Calculated properties

At the r²SCAN level, NaLiN2O6 [R-3, rhombohedral] shows a magnetization M of 0.00 Bohr magnetons per atom.

At the r²SCAN+D4 level, zirconium chloride (ZrCl4) [Imma, orthorhombic] shows a chain–chain binding energy E_bind of 82 meV/Å.

At the r²SCAN+rVV10 level, gamma-CuI (remark: without LO-TO splitting) shows a highest-frequency Γ mode without LO–TO splitting of 138 cm-1. When CuI (F-43m) is measured, the highest zone-centre phonon is 133 cm⁻¹ (single crystal, 80 K, Raman).

At the r²SCAN+rVV10 level, YAgTe2 [P-421m] shows a highest piezoelectric coupling k² for thickness-longitudinal vibration of 0.6 %, a d33,max of 4.0 pC/N, an e33,max of 0.28 C m⁻², a highest longitudinal piezoelectric g constant of 25.5 mV m/N, a hydrostatic piezoelectric strain constant of 0.0 pC/N and a max. piezoelectric shear coefficient d_shear of 14.3 pC/N.

At the r²SCAN, calibrated level, SbSO4Cl [Cc, monoclinic] (element: Sb) shows an isomer shift δ(¹²¹Sb) of -7.13 mm/s.

At the r²SCAN+rVV10 level, Cu4LaPO [P-3m1, trigonal] shows a magnetization M of 0.00 Bohr magnetons per atom.

According to r²SCAN, the Y-Ni-Pt compound Y3NiPt [R3, rhombohedral] has a net transport spin polarization along the majority-spin direction of 0.0 %, a minimum plasma frequency over all directions of 1.53 eV, a highest Drude plasma frequency along any direction of 1.84 eV, a ρλ product of 28.4 10⁻¹⁶ Ω m², a minimum ρλ over the transport axes of 22.8 10⁻¹⁶ Ω m² and a resistivity–mean free path product along the least favorable axis of 32.3 10⁻¹⁶ Ω m².

At the r²SCAN level, sodium lithium aluminum arsenide (NaLi2AlAs2) [I-42d, tetragonal] shows a calculated E_gap of 1.88 eV.